When rhombohedral ordered AlP0.5As0.5 (R3m) is calculated with DFT-LDA, the B_0 is 82 GPa. We ran GGA-PBEsol on tetragonal FeNi6Pt (P4/mmm) and found that its B_0 is 232 GPa. We ran DFT-LDA on monoclinic CrNaO2 (C2/m) and found that its B_0 is 144 GPa. When monoclinic C5Pb2Si3 (Cm) is calculated with PET-OMat-S (machine-learned potential), the B_0 is 149 GPa. We ran GGA-PBEsol on rhombohedral CGa2Th (R-3m) and found that its B_0 is 98 GPa. We ran MACE-MPA-0 (machine-learned potential) on trigonal C2WZr (P3m1) and found that its B_0 is 192 GPa. When CuPt-ordered InP0.5As0.5 is calculated with GFN1-xTB (tight binding), the B_0 is 60 GPa. In the lab, B2W (P63/mmc) shows a bulk modulus of 349 GPa (powder, ultrasonic). When hP12-B2W (P6_3/mmc) is calculated with r²SCAN+rVV10, the B_0 is 341 GPa. We ran PET-OMat-S+D3(BJ) (machine-learned potential) on Mg2SnSiN4 (Ama2) and found that its B_0 is 146 GPa. We ran GGA-PBE on cubic I3PbRb and found that its B_0 is 15 GPa. We ran RPBE on CsCl-type RuSi (Pm-3m) and found that its B_0 is 249 GPa. Measurements on unstrained NTi (cubic, Fm-3m) find a bulk modulus of 325 GPa. When cubic NTi (Fm-3m) (fixed InN cell) is calculated with GGA-PBEsol, the B_0 is 57 GPa.